Computed values

antiperovskite Sc3BIn | GGA-PBE | bulk modulus: 78 GPa
Ba2FeWO6 (space group Fm-3m) | MACE-MPA-0 (machine-learned potential) | volume: 14.4 Å³ per atom [measured: volume 13.46 Å³/atom (diffraction)]
Fe3Co3Pd2Ni4 (space group Cm), +3.6% uniaxial strain along [100], other dimensions held | GGA-PBEsol | density of states within about 0.4 eV of the Fermi level: 1.142 states/eV per atom | spin polarisation near the Fermi level: -62.86 % | largest spin moment on one atom: 2.648 μB | energy relative to the unstrained cell: 14.20 meV/atom | uniaxial stress, positive in tension: 10.71 GPa
8H-ZnS, under uniaxial strain of +1.5% in the [0001] direction | GGA-PBE | mean transverse strain: -0.333 %
ordered Ta0.5Nb0.5N (space group P-6m2), biaxially strained by +3% in the (0001) plane | GGA-PBEsol | density of states within about 0.2 eV of the Fermi level: 0.231 states/eV per atom | mean Fermi velocity: 4.921 10⁵ m/s | energy relative to the unstrained cell: 42.23 meV/atom | mean in-plane stress, positive in tension: 20.49 GPa
FeNi3S8 (space group R-3) | PET-OMat-S (machine-learned potential) (remark: without LO-TO splitting) | highest zone-center phonon frequency: 409 cm⁻¹
SnCdSe2 (space group P3m1), fixed PbCdSe2 cell | HSE | calculated band gap: 1.19 eV
Pt3AlPb2I2 (space group Imm2) | r2SCAN+rVV10 | density of states within about 0.2 eV of the Fermi level: 0.361 states/eV per atom
YHg (space group Pm-3m), biaxially strained by +2% in the (001) plane | GGA-PBEsol | density of states within about 0.2 eV of the Fermi level: 1.122 states/eV per atom | mean Fermi velocity: 3.302 10⁵ m/s | energy relative to the unstrained cell: 5.297 meV/atom | mean in-plane stress, positive in tension: 1.611 GPa
ordered LiGaSe1.5Te0.5 (space group P3m1), fixed In2Ga2Se3Te cell | LDA | density of states within about 0.2 eV of the Fermi level: 0.422 states/eV per atom
Na3PS2Se2 (space group P2_1) | MACE-MPA-0 (machine-learned potential) | bulk modulus: 20 GPa
tetragonal BaFe2As2 (space group I4/mmm) | GGA-PBE (remark: doubtful) | volume: 19.9 Å³ per atom [measured: volume 20.43 Å³/atom (293 K, diffraction)]